First-principles data

MACE-MPA-0 (machine-learned potential) gives SrFe2PbO6 (P4/mmm) a bulk modulus of 164 GPa.
DFT-PBEsol gives lead tin oxide (Pb₃SnO) (No. 221) a bulk modulus of 62 GPa.
DFT-PBE gives ordered CsSn₂Cl₂.₅Br₂.₅ (No. 8) a bulk modulus of 7 GPa.
PET-OMAD-S (machine-learned potential) predicts that tantalum titanium vanadium silicide (TaTi₂VSi₄) (No. 25) (remark: doubtful: it relaxed to a cell whose proportions differ from the given one's by over 8%) has a bulk modulus of 150 GPa.
PET-MAD-S 1.6 (machine-learned potential) gives cubic barium zirconate (No. 221) a bulk modulus of 153 GPa.
When Gd2O3 (Ia-3) is measured, the bulk modulus is 125 GPa (powder, equation of state). DFT (r2SCAN) predicts that Gd₂O₃ (gadolinium oxide) (No. 115) has a bulk modulus of 113 GPa.
GFN1-xTB (tight binding) predicts that ordered AlP₀.₂₅As₀.₅Sb₀.₂₅ (No. 121) has a bulk modulus of 70 GPa.
DFT-PBE gives ordered In₀.₂₅Ga₀.₇₅As₀.₅Sb₀.₅ (No. 38) a bulk modulus of 48 GPa.